According to DFT-r2SCAN, Mg2ZnNi3O6 (C2/m, No. 12) has a volume of 9.2 Å³/atom.
According to DFT-r2SCAN, NaInTe2 (I4/mcm, No. 140) has a density of 5.13 g/cm³, an energy above competing phases of 7 meV/atom and a cohesive energy of 2.75 eV/atom.
At the DFT-PBE level, Pb2(BO3)I (P321) shows a magnetic moment of 0.00 μB/atom.
According to DFT-PBE, PrTiO3 (Pnma, No. 62) has a volume of 12.5 Å³/atom.
According to DFT-r2SCAN, NiFe2TaO6 (P1, No. 1) has a formation energy of -2.01 eV/atom.
According to HSEsol, TlCaBr3 (Pnma, No. 62) has a formation energy of -1.70 eV/atom.
At the DFT-r2SCAN level, MnNiGe (P-62m, No. 189) shows a volume of 13.2 Å³/atom.
According to a Pourbaix diagram (r2SCAN, with tabulated energies of ions and oxides), Pd2PtCu (Cmmm, No. 65) (pH: 14, window: potential) has a driving force to decompose in water at pH 14 and 0.8 V of 0.09 eV per atom, a share of its atoms other than O and H that dissolve or leave as gas at pH 14 and 0.8 V of 0.0 %, a volume of the solids with oxygen that it turns into at pH 14 and 0.8 V, over its own of 1.0, a lowest potential at which it is stable in water of pH 14 of -0.1 V and a highest potential at which it is stable in water of pH 14 of 0.67 V.
According to DFT-HSE06, PbSeBr6 (R-3, No. 148) has a calculated least direct gap of 1.91 eV.
As measured, Na2GeO3 (Cmc21) has a density of 3.31 g/cm³ (295 K). At the DFT-PBE level, Na2GeO3 (Cmc2_1, No. 36) shows a density of 3.19 g/cm³, an energy above competing phases of -61 meV/atom and a cohesive energy of 4.32 eV/atom.
At the DFT-r2SCAN level, LiReO4 (I4_1/a, No. 88) shows a magnetic moment of 0.00 μB/atom.
At the the learned potential PET-OMATPES, at its own relaxed structure and not DFT's level, Ti6Nb2Ni9Si2 (P-6m2) shows a volume, as a learned potential alone relaxes it of 13.00 Å³ per atom, a formation energy, as a learned potential alone relaxes it of -0.472 eV per atom and an energy above rivals, as a learned potential alone relaxes it of 65 meV per atom.